DFT results

Within LDA+U, monoclinic silver chromium dioxide (AgCrO2) in C2/m is found to have a highest spin magnetic moment among all atomic sites of 2.862 Bohr magnetons. Within PBE, orthorhombic HfVTi2O8 in Cmm2 (remark: doubtful) is found to have an average DOS within approximately ±0.4 eV of the Fermi level of 0.281 states/eV per atom and a spin polarisation near the Fermi level of 92.98 %. Within CHGNet 0.3.0 (machine-learned potential), tetragonal Ruddlesden-Popper Sr3Hf2O7 in I4/mmm (under uniaxial strain of +2.4% in the [110] direction) is found to have a strain energy of 3.340 meV atom⁻¹ and a uniaxial tensile stress (negative in compression) of 3.083 GPa. Within vdW-DF-cx, orthorhombic Al4PAs2Sb in Amm2 is found to have an electron band mass of 0.17 mₑ. A sheet of WReS3Te was studied in r2SCAN+SOC, where its calculated VBM–CBM gap equals 0.00 eV. Within PET-OMAD-S (machine-learned potential), trigonal Zn3SeTe2 in P3m1 is found to have a heat of formation of -0.47 eV per atom. Within PBEsol, Zn4S2SeTe in P3m1 (+4.5% uniaxial strain along [0001], other dimensions held) is found to have a strain energy of 15.81 meV atom⁻¹ and a uniaxial tensile stress (negative in compression) of 5.216 GPa. Within PBEsol, monoclinic In2Ga2PAs3 in Pm (-1.2% (001) biaxial strain) is found to have a longest P bond length in the first coordination shell of 2.553 Å and a strain perpendicular to the (001) plane of 0.786 %. laffittite (AgHgAsS3) (-0.5% (001) biaxial strain) was studied in mBJ, where its hole eff. mass (directional harmonic avg.) equals 1.320 mₑ. Within PBE+D3(BJ), monoclinic Hf2ZrS6 in C2/m (-3% (001) biaxial strain) is found to have a length of lattice vector a of 18.19 Å, a b lattice parameter of 3.503 Å, a unit cell dimension c of 5.801 Å, a volumetric mass density of 5.755 g cm⁻³, an average distance from each atom to its closest neighbor of 2.516 Å and a distance from sulfur to the closest atom in its first coordination shell of 2.514 Å. Within PBE, NbTi3O8 in C2/m (+2.4% biaxial strain in the (001) plane, other dimensions held) is found to have a calculated VBM–CBM gap of 0.00 eV. Within PET-OMAD-S (machine-learned potential), trigonal Ga3AlN3As in P3m1 is found to have a volume per atom of 13.5 Å³/atom. Within MACE-MPA-0+D3(BJ) (machine-learned potential), Na2Se in P63/mmc (at 0.5 GPa) is found to have a volume per atom of 21.5 Å³/atom. Experimentally, Na2Se (Fm-3m) at ambient pressure has a volume of 26.31 Å³/atom (diffraction). CdZnTe2 in R3m (+2% biaxial strain in the (0001) plane, other dimensions held) was studied in HSE06@PBE, where its calculated VBM–CBM gap equals 1.23 eV. monoclinic NaVO2 in C2/m (+2.4% (100) biaxial strain, out-of-plane dimension fixed) was studied in PBEsol, where its magnetization M equals 0.00 μB/atom. monoclinic AgSbCl4 in C2/m (+3% (100) biaxial strain) was studied in PBE+D3(BJ), where its strain energy equals 5.162 meV atom⁻¹ and its average in-plane stress (tensile positive) equals 1.078 GPa. Within PET-OMat-S (machine-learned potential), tetragonal GeSi7 in P-4m2 is found to have a bulk modulus B0 of 84 GPa. Within HSE06@PBE, an isolated sheet of In2SeS is found to have a calculated minimum direct band gap of 2.440 eV. Within HSE06@PBE, trigonal InGa3SeS3 in P3m1 is found to have a calculated VBM–CBM gap of 1.90 eV. orthorhombic SnPbGe2 in Pmm2 was studied in PET-OMat-S (machine-learned potential), where its heat of formation equals 0.27 eV per atom. Within rev-vdW-DF2, rhombohedral Si7C4Ge3 in R3m (under 1.5 GPa) is found to have a length of lattice vector a of 3.035 Å, a unit cell dimension c of 74.51 Å, a volumetric mass density of 3.876 g cm⁻³, an average distance from each atom to its closest neighbor of 2.071 Å, a distance from carbon to the closest atom in its first coordination shell of 1.857 Å and a longest C bond length in the first coordination shell of 1.917 Å. Within PBEsol, Fe4CoMn in Pm is found to have a mean Mn-site bond distance (CN = 8) of 2.412 Å. Within PBE, trigonal Nb2S3Se in P-3m1 (remark: doubtful: it includes the strain energy of another functional's geometry) is found to have a heat of formation of -0.99 eV per atom. Within PBEsol, monoclinic Y2HfSiO7 in Cm is found to have an electron band mass of 0.48 mₑ.